Calculated properties

According to DFT-r2SCAN, Ca3PdGa3Ge2 (space group P-62m) has a formation energy from the elements of -0.69 eV per atom.
According to DFT-HSE06, BaMg2AgIn (space group I4mm) has a formation energy from the elements of -0.27 eV per atom.
At the DFT-r2SCAN level, TaTiSi (space group P4/mbm) shows a formation energy from the elements of -0.70 eV per atom.
At the DFT-HSE06 level, Ba6Au2Al intermetallic (space group Fmmm) (remark: doubtful: it includes the strain energy of another functional's geometry) shows a formation energy from the elements of -0.35 eV per atom.
At the DFT-PBEsol level, ordered Sr0.5Ca1.5SnO4 (space group Amm2) shows a formation energy from the elements of -2.46 eV per atom.
At the DFT-r2SCAN level, Rb2HOCl (space group P21/m) shows a formation energy from the elements of -1.73 eV per atom.
At the DFT (LDA) level, the hafnium tin platinum selenide HfSn2PtSe8 (space group Cm) (remark: doubtful: it includes the strain energy of another functional's geometry) shows a formation energy from the elements of -0.57 eV per atom.
According to MS2, Ta3NbV2N3 (space group P1) (remark: doubtful: it includes the strain energy of another functional's geometry) has a formation energy from the elements of -0.94 eV per atom.
According to DFT-HSE06, Ag3CuAl3 (space group I4mm) (remark: doubtful: it includes the strain energy of another functional's geometry) has a formation energy from the elements of -0.04 eV per atom.
At the DFT-r2SCAN level, ZrRh3Zn2 intermetallic (space group P-3m1) shows a formation energy from the elements of -0.72 eV per atom.
At the SG4 level, Ag12In3Au intermetallic (space group Fmm2) (remark: doubtful: it includes the strain energy of another functional's geometry) shows a formation energy from the elements of -0.07 eV per atom.
At the vdW-DF-C09 level, Sr2La2MgIn3 intermetallic (space group R3m) (remark: doubtful: it includes the strain energy of another functional's geometry) shows a formation energy from the elements of -0.41 eV per atom.
According to r2SCAN+D4, In2Al3P2As3 (space group Imm2) (remark: doubtful: it includes the strain energy of another functional's geometry) has a formation energy from the elements of -0.52 eV per atom.
According to r2SCAN+rVV10, Pd2In intermetallic (space group C2/m) has a formation energy from the elements of -0.58 eV per atom. As measured, Pd2In (Pnma) has a formation enthalpy of -181.2 kJ/mol, or -0.6261 eV/atom (powder, 320 K, liquid-tin solution calorimetry).
According to DFT-PBEsol, AgNbSeS2 (space group Cmc2_1) has a formation energy from the elements of -0.70 eV per atom.
At the SevenNet-l3i5 (machine-learned potential) level, the molybdenum cobalt silicide Mo2Co3Si4 (space group Imm2) shows a formation energy from the elements of -0.33 eV per atom.
According to DFT-PBEsol, Ta2Nb2CN3 (space group Cm) has a formation energy from the elements of -1.16 eV per atom.
According to DFT-HSE06, La2AlSi (space group Pmc21) (remark: doubtful: it includes the strain energy of another functional's geometry) has a formation energy from the elements of -0.69 eV per atom.
At the vdW-DF-cx level, TiNbPdZn intermetallic (space group P4mm) (remark: doubtful: it includes the strain energy of another functional's geometry) shows a formation energy from the elements of -0.30 eV per atom.
According to DFT (LDA), the tin oxide SnO2 (space group Pnma) (remark: doubtful: it includes the strain energy of another functional's geometry) has a formation energy from the elements of -1.94 eV per atom. When SnO2 (rutile, P42/mnm) is measured, the formation enthalpy is -138.8 kcal/mol.
At the mBEEF level, Hf3Nb3Pd4Al6 (space group Amm2) (remark: doubtful: it includes the strain energy of another functional's geometry) shows a formation energy from the elements of -0.47 eV per atom.
According to SevenNet-l3i5 (machine-learned potential), the lutetium bismuth oxide LuBiO4 (space group P2/c) (remark: doubtful) has a formation energy from the elements of -2.03 eV per atom.
At the rev-vdW-DF2 level, Tl2WCl4Br2 (space group C2/m) (remark: doubtful: it includes the strain energy of another functional's geometry) shows a formation energy from the elements of -0.98 eV per atom.
At the DFT-HSE06 level, BaIrO5 (space group P-1) (remark: doubtful: it includes the strain energy of another functional's geometry) shows a formation energy from the elements of -0.93 eV per atom.